Computed values

Crystal	Symmetry	Theory	E_f [eV atom⁻¹]	measured
HgPt4Te3	Pm	r²SCAN-L	-0.21	-
Pb3TiO5	P21	HSE06	-1.77	-
orthorhombic BaCu2Si	Pmmn	r²SCAN	-0.29	-
orthorhombic Li2ZrO3	Fddd	r²SCAN	-2.92	Li2ZrO3 (C2/c): formation enthalpy = -1760.2 kJ/mol (298.15 K)
hexagonal La2O2S	P-3m1	r²SCAN	-3.47	formation enthalpy = -1724 kJ/mol (powder, average of compiled experimental values)
orthorhombic Ru4GaAl4Ge	Pmma	r²SCAN	-0.62	-
orthorhombic ordered Ni2Ge0.5Si0.5	Pnma	r²SCAN	-0.40	-
high-pressure orthorhombic WO2	-	r²SCAN+U	-1.92	WO2 (P21/c): formation enthalpy = -589.6 kJ/mol (298 K, Kubaschewski thermochemical tables)